DFT results

compound, space group, system, measured, functional, theoretical Eg [eV]
HfSb2, P4/nmm, -, -, revTPSS, 0.0
MgMo2O4, Fd-3m, at 9 GPa, -, BLYP, 0.0
cubic antiperovskite Mg3NSb, -, -, "Mg3NSb (Pm-3m): smallest direct gap = 1.3 eV (film, 295 K, optical absorption onset)", SCAN, 1.1
Mg2Hg2ZnS5, "I-4m2, No. 119", -, -, hybrid DFT (HSE06), 2.1